Computed values

Calculations on rhombohedral CdInAlO4 (R3m) ([11-20] axis strained by +2%, remaining dimensions unchanged) with PBEsol (remark: doubtful: the differences between the cells may be largely numerical noise or rounding) yield a mh* (harmonic average over directions) of 2.666 m_e.
Calculations on rhombohedral Zn2SnGeO6 (R3) (-1.5% (0001) biaxial strain) with PBE yield a mh* (harmonic average over directions) of 2.470 m_e, a strain energy per atom of 5.804 meV/atom and a mean in-plane normal stress in the tension-positive convention of -5.846 GPa.
Calculations on zincblende CdTe ([110] axis strained by +2.4%, remaining dimensions unchanged) with r2SCAN yield a mh* (harmonic average over directions) of 0.243 m_e, a strain energy per atom of 3.411 meV/atom and a stress along the uniaxial loading direction (positive for tension) of 1.459 GPa. As measured, unstrained CdTe (F-43m) has a hole mass of 0.72 m_e.
Calculations on LuYAl2O6 (P4/mmm) (at 16 GPa) with PBEsol yield a mh* (harmonic average over directions) of 0.706 m_e.
Calculations on tetragonal Pb2SnTiO6 (P4mm) with mBJ yield a mh* (harmonic average over directions) of 0.831 m_e.
Calculations on trigonal Sn3N4 (P31c) with PBE+D3 (remark: doubtful) yield a mh* (harmonic average over directions) of 1.496 m_e.
With PBEsol+SOC, we obtain for a two-dimensional crystal of ScSbTe3 a mh* (harmonic average over directions) of 0.476 m_e.
With PBE, we obtain for monoclinic ordered In0.25Ga0.75N (Cm) a mh* (harmonic average over directions) of 0.299 m_e.
With PBE, we obtain for monoclinic GaAlSe3 (Cm) (remark: doubtful) a mh* (harmonic average over directions) of 0.899 m_e.
With PBEsol, we obtain for a two-dimensional crystal of ordered Cd0.5Zn0.5F2 (+1.2% uniaxial strain along the shortest lattice vector) (remark: doubtful) a mh* (harmonic average over directions) of 3.012 m_e.
Calculations on InGaAlP3 (P3m1) with LDA yield a mh* (harmonic average over directions) of 0.262 m_e.
Calculations on InGa5Al2Se8 (P3m1) (+3% biaxial strain in the (0001) plane) with PBE+D3(BJ) yield a mh* (harmonic average over directions) of 0.145 m_e, a strain energy per atom of 13.72 meV/atom and a mean in-plane normal stress in the tension-positive convention of 2.813 GPa.
Calculations on a two-dimensional crystal of ZrMo2O8 (in-plane εxx = εyy = +0.5%) with PBE (remark: doubtful) yield a mh* (harmonic average over directions) of 5.753 m_e.
Calculations on tetragonal NaLaZr2O6 (P4/mmm) (4 GPa) with PBE (remark: doubtful) yield a mh* (harmonic average over directions) of 1.752 m_e.
Calculations on rhombohedral Li2TaNbO6 (R3) ((0001) plane strained biaxially by +2%, remaining dimensions unchanged) with GLLB-SC yield a mh* (harmonic average over directions) of 2.469 m_e.
Calculations on trigonal InAl5N6 (P3m1) with RPBE yield a mh* (harmonic average over directions) of 0.773 m_e.
Calculations on Mo3WS8 (Pmm2) with PBE+D3(BJ) yield a mh* (harmonic average over directions) of 0.693 m_e.
With PBEsol, we obtain for monoclinic Na3Li3CdBr8 (C2/m) (remark: doubtful) a mh* (harmonic average over directions) of 1.465 m_e.
Calculations on rock-salt AgCl (Fm-3m) (+0.75% uniaxial strain along [110]) with PBEsol (remark: doubtful) yield a mh* (harmonic average over directions) of 0.632 m_e.
With PBE+D3, we obtain for MgHgZn2Te4 (P-4m2) a mh* (harmonic average over directions) of 0.212 m_e.
Calculations on ScTaO4 (P-4m2) with PBE yield a mh* (harmonic average over directions) of 1.324 m_e.
With PBE, we obtain for monoclinic ordered Sc0.75In0.25N (C2/m) ([001] axis strained uniaxially by -0.75%) a mh* (harmonic average over directions) of 0.528 m_e, a strain energy per atom of 0.704 meV/atom and a stress along the uniaxial loading direction (positive for tension) of -2.538 GPa.
With PBEsol, we obtain for SnGeSi2O8 (Pm) (+1.5% biaxial strain in the (001) plane) a mh* (harmonic average over directions) of 1.380 m_e, a strain energy per atom of 4.917 meV/atom and a mean in-plane normal stress in the tension-positive convention of 5.656 GPa.
Calculations on SnTeO4 (Pnma) with r2SCAN+rVV10 yield a mh* (harmonic average over directions) of 1.778 m_e.
Calculations on Pb2ScNbO6 (P4/mmm) with rSCAN (remark: doubtful) yield a mh* (harmonic average over directions) of 0.506 m_e.
With LDA, we obtain for LaY3O6 (Cm) (+1.6% uniaxial strain along [001], other dimensions held) (remark: doubtful) a mh* (harmonic average over directions) of 1.016 m_e.
Calculations on trigonal CaMg2Bi2 (P-3m1) ([0001] axis strained uniaxially by +3%) with r2SCAN yield a mh* (harmonic average over directions) of 0.157 m_e, a strain energy per atom of 4.946 meV/atom and a stress along the uniaxial loading direction (positive for tension) of 1.785 GPa. When unstrained CaMg2Bi2 (P-3m1) is measured, the hole mass is 0.46 m_e (single crystal, density-of-states mass from room-temperature Seebeck and Hall data).
With PBE, we obtain for a two-dimensional crystal of ordered MoSe0.5S1.5 (ε = +1.6% along the shortest lattice translation, zero transverse strain) a mh* (harmonic average over directions) of 2.786 m_e.
Calculations on SnSiO4 (P21) with r2SCAN+D3(BJ) (remark: doubtful) yield a mh* (harmonic average over directions) of 4.767 m_e.
With LDA, we obtain for orthorhombic ZnMgBr2I2 (Pmm2) a mh* (harmonic average over directions) of 1.045 m_e.
With PBE, we obtain for clinoenstatite (MgSiO3) (under +3.38% shear between [010] and [001]) (remark: doubtful) a mh* (harmonic average over directions) of 6.573 m_e.
With rSCAN, we obtain for ilmenite-type MgGeO3 (2.5 GPa) a mh* (harmonic average over directions) of 1.988 m_e.